Calculated properties

formula, symmetry, system, functional, remark, result, measured
kawazulite (Te2Bi2Se), -, -, HSE06+D3, -, theoretical band-gap energy 0.64 eV, band gap 0.3 eV (n-type)
MgRh2In, P4/mmm, -, DFT-r2SCAN, -, "DOS within ~0.2 eV of EF 0.334 states/eV per atom; mean Fermi speed 6.771 10⁵ m/s; polarization-averaged intraband plasma energy 5.474 eV; basal-plane Drude plasma energy ħω_p 5.452 eV; ħω_p,c 5.519 eV; ⟨ρλ⟩ (orientational average) 12.62 10⁻¹⁶ Ω m²", -
MnAlF5, Immm, +1.6% biaxial strain in the (100) plane, CHGNet 0.3.0 (machine-learned potential), -, average volume per atom 13.0 Å^3/atom, unstrained MnAlF5 (Cmcm): volume 12.03 Å³/atom (diffraction)
Ti2Al, P63/mmc, -, DFT-r2SCAN, -, lowest zone-center optical phonon frequency (negative if imaginary) 128.1 cm-1, -
SrLaAg2Ga2, P-3m1, +2.4% uniaxial strain along [11-20], DFT-HSE06, -, DOS within ~0.2 eV of EF 0.644 states/eV per atom; axial stress under uniaxial loading (tensile positive) 1.794 GPa, -
Nb4N3, R-3m, -, DFT-PBEsol, -, C33 431.9 GPa; C44 132.9 GPa; ν (Hill average) 0.309; polycrystalline P-wave velocity 7.388 km s⁻¹; transverse acoustic velocity vT in polycrystalline form 3.882 km s⁻¹; elastic Debye temperature θD 568.4 K, -
HfNb2Mn3, P4/mmm, -, DFT-PBEsol, -, C13 118.7 GPa; C33 397.4 GPa; C44 59.40 GPa; largest single-site spin moment (m_max) 0.145 μ_B; ν (Hill average) 0.324; polycrystalline P-wave velocity 5.651 km s⁻¹, -
V2W3N5, P-6m2, -, SCAN, -, average volume per atom 9.5 Å^3/atom, -
Sc4Au3Cd, R-3m, at 3 GPa, MACE-MPA-0 (machine-learned potential), without LO-TO splitting, highest phonon wavenumber at q = 0 (without LO–TO splitting) 195 cm-1, -
TaW5Mo2, I4/mmm, -, DFT-r2SCAN, -, E_form -0.05 eV atom⁻¹, -
TiIr2Al, Fm-3m, on the lattice of TiCo2Al, DFT-PBEsol, -, nearest-neighbor distance averaged over all atoms 2.493 Å; mean distance between the iridium site and the 8 closest atoms 2.493 Å, -
Pb4Sb2O, I4/mmm, -, optB86b-vdW+U, -, DOS within ~0.2 eV of EF 0.120 states/eV per atom, -
SiGe, P3m1, +3% biaxial strain in the (0001) plane, DFT-PBEsol, -, lowest zone-center optical phonon frequency (negative if imaginary) 56.41 cm-1, -
CdZn3Se4, R3m, -, DFT-PBEsol, -, theoretical Eg (direct) 0.782 eV, "CdZn3Se4 (alloy, F-43m): band gap 2.46 eV (film, 15 K, photoluminescence)"
Sc2Ti4O11, C2/m, -, SevenNet-0+D3(BJ) (machine-learned potential), -, average volume per atom 11.9 Å^3/atom, -
W3Se4Te2, P-3m1, -, PBEsol+SOC, -, DOS within ~0.2 eV of EF 0.299 states/eV per atom, -
ScAuO2, R-3m, -, r²SCANh, -, theoretical Eg (direct) 2.986 eV, -
YAg, Cmcm, -, DFT-PBEsol, -, lowest zone-center optical phonon frequency (negative if imaginary) 90.11 cm-1, -
Ga2SeTe2, Imm2, -, DFT-PBEsol, -, elastic Debye temperature θD 193.3 K, -
Mg2Sc6C, Fm-3m, -, DFT-r2SCAN, -, DOS within ~0.2 eV of EF 1.001 states/eV per atom, -
Ga2Se2Te, I41md, -1% uniaxial strain along [001], DFT-PBEsol, -, ε(0) 10.1, -
3R-niobium diselenide, -, -1% biaxial strain in the (0001) plane, PBEsol+DMFT, -, largest persistent d-electron local moment in the paramagnet 0.258 μ_B; largest equal-time local magnetic moment of any d shell 1.711 μ_B; quasiparticle mass enhancement factor m*/mb 1.185, -
SrPt5, P6/mmm, -, BEEF-vdW, -, DOS within ~0.2 eV of EF 0.665 states/eV per atom, -
LiScSn2O6, R3, "+2.4% uniaxial strain along [0001], other dimensions held", DFT-HSE06, -, lowest zone-center optical phonon frequency (negative if imaginary) 143.8 cm-1, -
TiPtGe, P-6m2, -, DFT (LDA), doubtful: it includes the strain energy of another functional's geometry, E_form -0.81 eV atom⁻¹, -
Sn3PtS4Se2Te2, P1, -, rVV10, -, hole effective mass (harmonic mean over directions) 0.235 m_e; polycrystalline shear modulus in the Voigt-Reuss-Hill approximation 18.18 GPa; polycrystalline Young's modulus (Hill) 46.84 GPa; highest phonon frequency at q = 0 for the cell used in the calculation 270.8 cm-1; Pt2S2SeTe–Sn2S2SeTe mixing energy (Cm endmembers as reference) -35.17 meV per atom; ν (Hill average) 0.288, -
D03 trimanganese silicide, -, -2.4% uniaxial strain along [001], DFT-r2SCAN, doubtful, lowest zone-center optical phonon frequency (negative if imaginary) 278.0 cm-1, -
CaMg2Sb2, P-3m1, at 6 GPa, DFT (LDA), without LO-TO splitting, highest phonon wavenumber at q = 0 (without LO–TO splitting) 280 cm-1, -
SrPbTeO6, P312, -, DFT-PBEsol, -, theoretical band-gap energy 1.81 eV, -
WGe2, I4/mmm, -1% biaxial strain in the (001) plane, DFT (LDA), -, DOS within ~0.2 eV of EF 0.292 states/eV per atom; mean Fermi speed 4.841 10⁵ m/s; strain energy per atom 4.390 meV per atom; average of the two in-plane principal stresses (tension taken as positive) -4.676 GPa, -
Cs2RbTlPd2S4, Cm, +3.38% shear strain between [001] and [010], DD-RSH-CAM, -, theoretical Eg (direct) 2.792 eV, -
Li3TaTe4, P-43m, -, rMGGAC, -, conduction-band effective mass 1.38 m_e, -